{"compound": "ordered Ga₀.₅Al₀.₅P₀.₅Sb₀.₅", "space_group": "R3m, no. 160", "method": "PBEsol+D3(BJ)", "remark": "doubtful: the gap is so narrow that the bands may be inverted", "hole eff. mass (directional harmonic avg.) [m0]": 0.124}
{"compound": "WZ aluminium arsenide", "system": "(10-10) face, 13.9 Å film", "method": "SevenNet-0+D3(BJ) (machine-learned potential)", "surface energy [J/m²]": 0.77}
{"compound": "CaC2-type barium dioxide", "system": "Lu_{Ba} center, 1 in 8", "method": "PBE0", "computed energy gap between occupied and unoccupied states [eV]": 3.739, "total spin magnetic moment of the cell [Bohr magnetons]": 1, "maximum local spin moment [Bohr magnetons]": 0.493}
{"compound": "VTaO₅", "space_group": "P2₁/m, no. 11", "method": "DFT-r2SCAN", "remark": "doubtful: it includes the strain energy of another functional's geometry", "ΔHf [eV per atom]": -2.72}
{"compound": "Al₂BaTe₄", "space_group": "I422, no. 97", "system": "(100) face, 8.5 Å film", "method": "rev-vdW-DF2", "remark": "doubtful: it includes the strain energy of another functional's geometry", "surface energy [J/m²]": 0.30}
{"compound": "silver monochloride", "space_group": "P6₃mc, no. 186", "method": "HSE06@PBE", "computed lowest direct bandgap [eV]": 2.618, "experiment": "AgCl (Fm-3m): smallest direct gap = 5.1 eV (roughly, at an unstated temperature, from the absorption edge)"}
{"compound": "zirconium(IV) oxide", "space_group": "Ccce, no. 68", "system": "F_{O} center, under -3.6% of biaxial strain in the (110) plane, 1 in 16", "method": "DFT-PBEsol", "remark": "doubtful: the moment doesn't fit the electron count, so bands are partly filled on this k-mesh", "total spin magnetic moment of the cell [Bohr magnetons]": 0.531, "maximum local spin moment [Bohr magnetons]": 0.072}
{"compound": "boron nitride", "space_group": "Fmm2, no. 42", "method": "rev-vdW-DF2", "cell length a [angstrom]": 2.515, "b-axis length [angstrom]": 6.578, "lattice parameter c [angstrom]": 4.349, "density ρ [g/cm^3]": 2.291, "mean nearest-neighbour distance [angstrom]": 1.451, "average spacing between adjacent layers [angstrom]": 3.289, "experiment": "BN (zincblende, F-43m): density = 3.45 g/cm³ (298 K)"}
{"compound": "AlSc₂YN₄", "space_group": "Pmmm, no. 47", "system": "C_{N} center (next to 2 Al and 4 Sc), 1 in 16", "method": "DFT (LDA)", "computed energy gap between occupied and unoccupied states [eV]": 0.000}
{"compound": "InGaBi2", "space_group": "P3m1", "system": "(11-20) surface, 9.2 Å film", "method": "DFT-PBEsol", "mean nearest-neighbour distance [angstrom]": 2.772, "slab thickness between the outermost nuclei [angstrom]": 7.782, "shortest interatomic distance d_min [angstrom]": 2.711}
{"compound": "Ta₆C₅Si", "space_group": "C2/m, no. 12", "method": "DFT-PBE", "ΔHf [eV per atom]": -0.35}
{"compound": "YSc2N3", "space_group": "P2/m", "method": "DFT-r2SCAN", "cell length a [angstrom]": 5.697, "b-axis length [angstrom]": 3.290, "lattice parameter c [angstrom]": 8.054}
{"compound": "molybdenum", "space_group": "Im-3m, no. 229", "system": "(111) face, 7.3 Å film", "method": "DFT-r2SCAN", "remark": "doubtful: it includes the strain energy of another functional's geometry", "surface energy [J/m²]": 3.30, "experiment": "Mo (Im-3m): mean surface energy = 2.6 J/m²"}
{"compound": "Al₂In₂N₃P", "space_group": "Cm, no. 8", "system": "(010) face, 3.5 Å film", "method": "DFT-r2SCAN", "EA [eV]": 3.53}
{"compound": "elemental potassium", "space_group": "Im-3m, no. 229", "system": "(111) face, 16.8 Å film", "method": "PBE+D2", "remark": "doubtful: the k-mesh, or the interpolation on it, may be too coarse", "electron work function [eV]": 2.21, "experiment": "K (Im-3m): work function = 2.26 eV"}
{"compound": "FeNi", "space_group": "P-6m2, no. 187", "system": "(11-20) face, 7.4 Å film", "method": "DFT-PBE", "density of electronic states g(E) within roughly 0.2 eV on either side of the Fermi level [states/eV per atom]": 1.041, "spin polarization near EF [%]": -66.95, "maximum local spin moment [Bohr magnetons]": 2.893}
{"compound": "MoW₂Nb₂S₁₀", "system": "2D sheet", "method": "DFT-r2SCAN", "electron work function [eV]": 6.00}
{"compound": "Na₂BrF", "space_group": "P4/mmm, no. 123", "method": "DFT-PBE", "cell length a [angstrom]": 3.950, "lattice parameter c [angstrom]": 5.512, "density ρ [g/cm^3]": 2.798, "mean nearest-neighbour distance [angstrom]": 2.756, "shortest interatomic distance d_min [angstrom]": 2.756}
{"compound": "B2 nickel monoaluminide", "system": "(110) face, 12.1 Å film", "method": "DFT-PBEsol", "electron work function [eV]": 4.85, "experiment": "work function = 4.8 eV (single crystal, (110) face)"}
{"compound": "ZrWSi₂", "space_group": "Pmc2₁, no. 26", "system": "(010) face, 5.0 Å film", "method": "DFT-PBE", "computed band-gap energy [eV]": 0.00}
{"compound": "SnSi₃CGe₃", "space_group": "Cm, no. 8", "method": "DFT-PBE", "V/N [Å3/atom]": 20.2}
{"compound": "Ga₂BAs₃", "space_group": "P3m1, no. 156", "system": "(11-20) face, 5.8 Å film", "method": "DFT-PBEsol", "EA [eV]": 4.97}
{"compound": "SnPbSTe", "space_group": "R3m, no. 160", "system": "neutral V_{S} center, 28-atom cell", "method": "PBE0", "computed energy gap between occupied and unoccupied states [eV]": 0.996}
{"compound": "SrFI", "space_group": "P4/nmm, no. 129", "system": "2D sheet, 2 layers", "method": "DFT-HSE06", "computed lowest direct bandgap [eV]": 5.572}
{"compound": "ordered Ga₀.₅Al₀.₅As₀.₅Sb₀.₅", "space_group": "R3m, no. 160", "system": "(11-20) face, 6.3 Å film", "method": "DFT (LDA)", "VBM depth below vacuum [eV]": 5.04}
{"compound": "CaTe₂", "space_group": "Pa-3, no. 205", "system": "As_{Te} center, 1 in 16", "method": "DFT-r2SCAN", "total spin magnetic moment of the cell [Bohr magnetons]": 0.997, "maximum local spin moment [Bohr magnetons]": 0.281}
{"compound": "zinc silicon nitride", "space_group": "P3m1, no. 156", "system": "(11-20) face, 7.7 Å film", "method": "DFT (LDA)", "VBM depth below vacuum [eV]": 5.54}
{"compound": "Ag₆MgCl₈", "space_group": "Fm-3m, no. 225", "method": "DFT (LDA)", "computed width of the largest electronic gap close to EF [eV]": 0.744, "computed energy gap between occupied and unoccupied states [eV]": 0.744}
{"compound": "CoIn₂Na₃O₆", "space_group": "C2/m, no. 12", "system": "(010) face, 14.1 Å film", "method": "DFT-r2SCAN", "mean nearest-neighbour distance [angstrom]": 2.089, "slab thickness between the outermost nuclei [angstrom]": 12.45, "shortest interatomic distance d_min [angstrom]": 1.940}
{"compound": "Mo3CP2", "space_group": "R32", "system": "(10-10) surface, 9.4 Å film", "method": "MACE-MPA-0 (machine-learned potential)", "surface energy [J/m²]": 2.07}
{"compound": "MgZnSSe", "space_group": "P3m1", "system": "(11-20) surface, 4.1 Å film", "method": "PBE+U", "VBM depth below vacuum [eV]": 6.38}
{"compound": "SnGe₄Si", "space_group": "Imm2, no. 44", "system": "(100) face, 4.1 Å film, hydrogen-capped", "method": "DFT-PBE", "VBM depth below vacuum [eV]": 4.85}